Al5BN6 [P31m] (uniaxially strained by +2% along [0001]) was studied in PET-OMat-S+D3(BJ) (machine-learned potential), where its V/N equals 9.7 A^3/atom.
Within PET-OMAD-S (machine-learned potential), HfGe2TiO8 [Cmmm] is found to have a V/N of 10.4 A^3/atom.
Sc2HfNbGe2 [P-4m2] was studied in DFT-PBEsol, where its V/N equals 19.2 A^3/atom.
Within PBEsol0, Lu4Se3O4 [Amm2] is found to have a V/N of 16.6 A^3/atom.
Measurements on HfSi2 (Cmcm) find a volume of 16.23 Å³/atom (diffraction). Within DFT-HSE06, hafnium disilicide (HfSi2) [P6222] is found to have a V/N of 16.0 A^3/atom.
NbNi2Ag [P4/mmm] was studied in r2SCAN+rVV10, where its V/N equals 13.8 A^3/atom.
Pt2CuAl3 [P-3m1] was studied in EAM (force field), where its V/N equals 14.5 A^3/atom.
K2HSI [P21/m] was studied in vdW-DF3-opt1, where its V/N equals 29.4 A^3/atom.
Within rev-vdW-DF2, HfTi2Ru [P4/mmm] is found to have a V/N of 16.8 A^3/atom.
Within optB86b-vdW, full-Heusler MnRh2Sb [Fm-3m] is found to have a V/N of 15.4 A^3/atom.
Al4NiZn3 [P4/mmm] was studied in r2SCAN+rVV10, where its V/N equals 14.3 A^3/atom.
D022 vanadium trialuminide [I4/mmm] (uniaxially strained by +0.8% along [100]) was studied in DFT-HSE06, where its V/N equals 14.4 A^3/atom.